Compound & Space group & Theory & Remark & Result & observed \\
\hline
Cd4Mg3S6Se & R3m, #160 & PET-OMat-S+D3(BJ) (machine-learned potential) & - & second-order elastic constant C44 14.37 GPa; Poisson's ratio (Voigt–Reuss–Hill average) 0.366; polycrystalline longitudinal elastic wave velocity v_l 4.524 km/s; polycrystalline shear wave velocity 2.078 km/s; Debye temperature Θ_D from the average sound velocity 240.3 K & - \\
MgHgMn2Te4 & R3m & HSE06 & not the ground state & second-order elastic constant C44 11.90 GPa; max. atomic spin moment m_s 4.693 Bohr magnetons; Poisson's ratio (Voigt–Reuss–Hill average) 0.344; polycrystalline longitudinal elastic wave velocity v_l 3.339 km/s; polycrystalline shear wave velocity 1.628 km/s; Debye temperature Θ_D from the average sound velocity 168.5 K & - \\
TiMoNi4Ag2 & P-4m2, #115 & SevenNet-0 (machine-learned potential) & - & second-order elastic constant C44 52.31 GPa; Poisson's ratio (Voigt–Reuss–Hill average) 0.380; polycrystalline longitudinal elastic wave velocity v_l 4.967 km/s; polycrystalline shear wave velocity 2.185 km/s; Debye temperature Θ_D from the average sound velocity 306.9 K & - \\
ReNi7 & Fm-3m & PBEsol & - & second-order elastic constant C44 146.8 GPa; Poisson's ratio (Voigt–Reuss–Hill average) 0.321; polycrystalline longitudinal elastic wave velocity v_l 5.872 km/s; polycrystalline shear wave velocity 3.018 km/s; Debye temperature Θ_D from the average sound velocity 453.9 K & - \\
Ba2NiCu3Si2 & P3m1 & MACE-MPA-0 (machine-learned potential) & - & second-order elastic constant C44 9.12 GPa; Poisson's ratio (Voigt–Reuss–Hill average) 0.298 & - \\
U2PtC2 & I4/mmm, #139 & r2SCAN & doubtful & second-order elastic constant C44 55.23 GPa; Poisson's ratio (Voigt–Reuss–Hill average) 0.307; polycrystalline longitudinal elastic wave velocity v_l 4.133 km/s; polycrystalline shear wave velocity 2.181 km/s; Debye temperature Θ_D from the average sound velocity 288.7 K & - \\
TlSiP & R3m, #160 & r2SCAN & - & second-order elastic constant C44 31.36 GPa; Poisson's ratio (Voigt–Reuss–Hill average) 0.259; polycrystalline longitudinal elastic wave velocity v_l 4.385 km/s; polycrystalline shear wave velocity 2.502 km/s; Debye temperature Θ_D from the average sound velocity 284.3 K & - \\
Sn7SSe4Te2 & R-3m, #166 & MACE-MPA-0 (machine-learned potential) & - & second-order elastic constant C44 33.38 GPa; Poisson's ratio (Voigt–Reuss–Hill average) 0.305; polycrystalline longitudinal elastic wave velocity v_l 3.492 km/s; polycrystalline shear wave velocity 1.849 km/s; Debye temperature Θ_D from the average sound velocity 201.1 K & - \\
ScBiTe & P4/nmm, #129 & r2SCAN & - & second-order elastic constant C44 17.29 GPa; Poisson's ratio (Voigt–Reuss–Hill average) 0.311; polycrystalline longitudinal elastic wave velocity v_l 3.568 km/s; polycrystalline shear wave velocity 1.868 km/s; Debye temperature Θ_D from the average sound velocity 206.3 K & - \\
Ag2AuIn & P4/mmm, #123 & PET-OMat-S (machine-learned potential) & - & second-order elastic constant C44 20.67 GPa; Poisson's ratio (Voigt–Reuss–Hill average) 0.411 & - \\
TiPd2Al & P6_3/mmc, #194 & PET-OMAD-S (machine-learned potential) & - & second-order elastic constant C44 30.05 GPa; Poisson's ratio (Voigt–Reuss–Hill average) 0.358; polycrystalline longitudinal elastic wave velocity v_l 5.367 km/s; polycrystalline shear wave velocity 2.520 km/s; Debye temperature Θ_D from the average sound velocity 338.4 K & - \\
Gd3Fe5O12 garnet & - & PBEsol & doubtful: the run may have ended in a false, metastable or unconverged electronic or spin state & second-order elastic constant C44 64.33 GPa & C44 = 74.1 GPa (ultrasonic velocities) \\